Ti2N2Se [P-3m1] | r2SCAN+rVV10 (remark: doubtful: it includes the strain energy of another functional's geometry) | formation energy: -1.59 eV per atom
Zn3S2Te [Imm2] | MS1 | formation energy: -0.64 eV per atom
Al2In4NSb3As2 [Pm] | PET-OMat-S (machine-learned potential) | formation energy: -0.06 eV per atom
PbSrTl2Br6 [R3] | DFT (LDA) | formation energy: -1.43 eV per atom
Mo2Ru3Ni [P3m1] | r2SCAN+rVV10 | formation energy: 0.13 eV per atom
barium indate [P4/mmm] | optB88-vdW (remark: doubtful: it includes the strain energy of another functional's geometry) | formation energy: -2.30 eV per atom
TlCdCsF4 [I4mm] | DFT-PBEsol | formation energy: -2.19 eV per atom
Cs2PbCl2Br2 [I4/mmm] | rSCAN (remark: doubtful: it includes the strain energy of another functional's geometry) | formation energy: -1.82 eV per atom
Al3Ga5Sb8 [Amm2] | DFT-PBEsol | formation energy: -0.12 eV per atom
strontium disilicide [P63/mmc] | PBEsol+D3(BJ) (remark: doubtful: it includes the strain energy of another functional's geometry) | formation energy: -0.45 eV per atom; vs measured: SrSi2 (I41/amd): formation enthalpy -0.4177 eV/atom (298 K, Knudsen effusion mass spectrometry and weight loss)
MgScPt [Cmcm] | rev-vdW-DF2 | formation energy: -0.86 eV per atom
Mg2Cd4SeTe5 [P3m1] | PET-MAD-S 1.6 (machine-learned potential) | formation energy: -0.78 eV per atom
Cs3KS2 [P-4m2] | r2SCAN-L | formation energy: -1.17 eV per atom
Ta4W2Mo3 [P-3m1] | rev-vdW-DF2 (remark: doubtful: it includes the strain energy of another functional's geometry) | formation energy: -0.15 eV per atom
Zn3CaSe4 [R3m] | DFT (r2SCAN) | formation energy: -1.07 eV per atom
CuLa2Ca [P4/mmm] | DFT (r2SCAN) | formation energy: -0.04 eV per atom
Na5PS [P4/mmm] | SOGGA | formation energy: -0.55 eV per atom
In2Ag2SeS3 [C2] | DFT (r2SCAN) | formation energy: -0.58 eV per atom
zinc metasilicate [R3c] | r2SCAN+D3(BJ) | formation energy: -2.32 eV per atom; vs measured: ZnSiO3 (phase not stated): formation enthalpy -294.6 kcal/mol, or -2.555 eV/atom (298 K)
Hg2Zn2SSe2Te [Pmm2] | r2SCAN+D3(BJ)-ATM | formation energy: -0.49 eV per atom
AgScSe2 [R3m] | DFT-PBEsol | formation energy: -1.08 eV per atom
ScY2Mg3 [P4/mmm] | mBEEF | formation energy: -0.11 eV per atom
KCsSe [P4/nmm] | hybrid DFT (HSE06) | formation energy: -1.18 eV per atom
Hf6Mo2WPd3 [Cmmm] | vdW-DF3-opt2 | formation energy: -0.44 eV per atom